Compound; Space group; Case; Method; Remark; Result; measured
Si4GeC3; #215; -3% biaxial strain in the (110) plane; DFT (PBE); -; "crystallographic density D_x 3.707 g cm⁻³; average nearest-neighbor distance 1.966 Å; shortest center-to-vertex distance in the Ge coordination polyhedron 2.192 Å; d_max from Ge to its first coordination shell 2.208 Å; relative change in the (110) interplanar spacing 1.575 %"; -
Ir2Pd2AlAs; #99; -; LAK; -; formation energy from the elements -0.41 eV atom⁻¹; -
Al3As2Sb; #8; -; GLLB-SC; doubtful; harmonic average of the effective mass of holes over crystal directions 0.418 m₀; -
Sb2SeTe2; -; 2D slab, -3% biaxial strain in its plane; PET-OMat-S (machine-learned potential); -; lowest q = 0 optical phonon frequency ν_opt (minus sign if imaginary) 46.90 cm⁻¹; -
WRuO4; #65; -1% biaxial strain in the (010) plane; DFT (PBEsol); -; "d_max from Ru to its first coordination shell 1.991 Å; relative change in the (010) interplanar spacing 0.405 %"; -
BiScO3; #221; on the lattice of BiRuO3; DFT (PBEsol); -; "average nearest-neighbor distance 2.127 Å; average distance from the Sc site to its 6 nearest neighbors 1.964 Å"; -
L12 FePd3; Pm-3m; +2.4% biaxial strain in the (110) plane; DFT (r2SCAN); -; "near-Fermi-level density of states (DOS, window half-width ≈ 0.2 eV) 0.614 states/eV per atom; Fermi-surface average of v_F 3.871 10⁵ m/s; near-E_F spin polarization -47.87 %; maximum site-projected spin moment 3.504 μB"; unstrained FePd3 (Cu3Au (L1_2) type, ordered, Pm-3m): ordered moment = 3 μB (for Fe, extrapolated to 0 K, neutron diffraction and magnetization)
rock-salt YSb; Fm-3m; -; DFT (PBE); -; mean atomic volume 29.9 Å3/atom; volume = 29.28 Å³/atom (diffraction)